r2SCAN predicts that LiTaO2 [P63/mmc] has an Eb (hydrogenic acceptor) of 65.9 meV, an acceptor Bohr radius of 8.1 angstrom and a static dielectric constant for point-charge screening of 13.6.

the study of doping limits (r2SCAN+rVV10, against HSE06's band edges) gives AlGeSe [R-3m] a Fermi-level limit for hole doping, measured upward from the top of the valence band of -0.91 eV.

HSE06 with spin-orbit coupling gives pilsenite (Bi4Te3) [R-3m] a calculated VBM–CBM gap of 0.00 eV.

r2SCAN gives ScMgAu2Si2 [P-6m2] a calculated VBM–CBM gap of 0.00 eV.

r2SCAN predicts that the (11-1) surface plane of Bi12MnIn3O28 [P1] has a surface energy γ of 0.63 J m⁻².

r2SCAN, against HSE06's band edges predicts that Cl in an interstitial position (Cl_i) in ordered Sn0.75Ge0.25O2 [Immm] has a position of the defect's donor level below E_CBM of 0.84 eV and a depth ΔE of the deepest defect level from the closer of Ec and Ev of 0.84 eV.

RPBE gives the (131) surface plane of FeCo5 [Cmmm] (remark: on (131), next to Co and Fe) an activation barrier Ea for N2(ads) dissociation calculated with the RPBE functional of 1.60 eV, a dissociative adsorption barrier of gas-phase N2 (RPBE) of 1.51 eV, a RPBE dissociative adsorption energy of N2 (adjacent fragments) of 0.31 eV and a RPBE energy of the N2 dissociation transition state relative to the gas-phase molecule and clean surface of 1.512 eV.

r2SCAN gives Cu3InO6 [C2/m] a mean atomic volume of 12.2 Å³ per atom.

r2SCAN gives post-spinel NaV2O4 a modulus of rigidity of 87 GPa and a Young's modulus of 223 GPa.

r2SCAN gives Lu2PtN2 [I4/mmm] a calculated VBM–CBM gap of 0.00 eV.

r2SCAN gives YZrO3 [C2] a modulus of rigidity of 81 GPa and a Young's modulus of 209 GPa.

RPBE predicts that the (11-21) surface plane of SmPdIn [P-62m] has an E_ads(H) from RPBE of -0.39 eV.

r2SCAN+rVV10 gives the (0001) surface of Cs6K7 [P63/mmc] a WF of 1.96 eV.

r2SCAN predicts that the (0001) surface plane of anti-CdI2-type dititanium oxide has a surface energy γ of 1.81 J m⁻².

r2SCAN+rVV10 predicts that diamond-cubic germanium has a mean atomic volume of 22.6 Å³ per atom. Experiment gives it a volume of 22.63 Å³/atom (298 K, diffraction).

r2SCAN gives a neutral Ti vacancy in Ti6AlSi [P-6m2] a M_tot(with vacancy) − M_tot(pristine) of 1 Bohr magnetons.